When ZrPtO4 in I41md, no. 109 is calculated with TM, the E_form is -1.95 eV per atom.
We ran MACE-MPA-0 (machine-learned potential) on MnFe6Al5 in Cmmm (-2% biaxial strain in the (001) plane) and found that its E_strain is 4.517 meV/atom and its average of the two in-plane principal stresses (tension taken as positive) is -2.838 GPa.
We ran r2SCAN on Pd3Cu2In2 in R-3m, no. 166 and found that its length of lattice vector a is 4.474 angstrom, its c-axis lattice parameter is 19.14 angstrom, its D_calc is 10.15 g/cc, its average nearest-neighbor distance ⟨d_NN⟩ is 2.601 angstrom, its shortest In–X distance (X in the first shell) is 2.627 angstrom and its maximum distance from In to its first-shell neighbors is 3.329 angstrom.
When MgHg2SSe2 in P3m1, no. 156 is calculated with r2SCAN (remark: doubtful), the E_form is -0.52 eV per atom.
We ran r2SCAN on In3B2As2Sb3 in R3m, no. 160 and found that its E_form is 0.39 eV per atom.
When C10F4N4S4 in P21/c is calculated with r²SCAN+D3(BJ), the mean first-shell distance at the F site is 1.322 angstrom.
We ran HSE06 on MnB2GeO6 in R-3, no. 148 (↑↓↑↓ spin stacking of (10-11) planes) and found that its largest local magnetic moment (spin contribution) is 4.516 μ_B and its E − E_FM (FM-initialized reference) is -1.01 meV per Mn atom.
As measured, C14H12Cl6Si2 (P-1) at ambient pressure has a volume of 13.78 Å³/atom (293 K, diffraction). We ran HSE06+D3 on C14H12Cl6Si2 in P-1 (at 1.5 GPa) and found that its volume is 12.2 Å³/atom.